Computed values

With vdW-DF3-opt1, we obtain for the (101) surface of Ti4Ru5Al [P4/mmm] (8.9 Å film) (remark: doubtful: it includes the strain energy of another functional's geometry) a surface energy of 3.2 J/m².

Calculations on a Te atom occupying a Ga lattice site (Te<sub>Ga</sub>) (3-fold site) in FeGa<sub>3</sub> [P4<sub>2</sub>/mnm, No. 136] (1-in-24 replacement) with r²SCAN (remark: doubtful) yield a lattice constant a of 6.227 Å, a lattice constant c of 6.523 Å, a mean distance from the doped site to its 3 nearest neighbours of 2.548 Å and a change in volume per atom of 1.782 %.

With HISS, we obtain for a neutral Cu vacancy in CuFeI4 [C2] (36-atom cell) a calculated widest gap near the Fermi level of 1.938 eV, a net spin moment of the cell of 1 μB and a largest spin moment on one atom of 3.933 μB.

With HSEsol, we obtain for a two-dimensional crystal of Sn<sub>2</sub>SSe<sub>3</sub> [Pmn2<sub>1</sub>, No. 31] (1-layer slab) (remark: doubtful) an ionization potential of 6.6 eV.

In experiments on GeSe (Pnma), the electron affinity is 4.27 eV (ionisation energy less the band gap). Calculations on a two-dimensional crystal of GeSe [R-3m, No. 166] (number of layers: 3) with r2SCAN+rVV10 (remark: doubtful) yield an electron affinity of 3.5 eV.

Calculations on a Si atom occupying a Cr lattice site (Si<sub>Cr</sub>) in TiCr<sub>2</sub> [Fd-3m, No. 227] (1-in-16 replacement) with HSE06 yield a substitution energy of -2.4 eV.

Calculations on the (010) surface of double perovskite La<sub>2</sub>NiTiO<sub>6</sub> (d<sub>slab</sub> = 11.1 Å) with r²SCAN yield an electron affinity of 3.4 eV.

With LDA, we obtain for a neutral missing C atom (v<sub>C</sub>) in Zr<sub>3</sub>TaC<sub>2</sub>N<sub>2</sub> [R-3m, No. 166] (32-site supercell) a density of states within about 0.4 eV of the Fermi level of 0.304 states/eV per atom.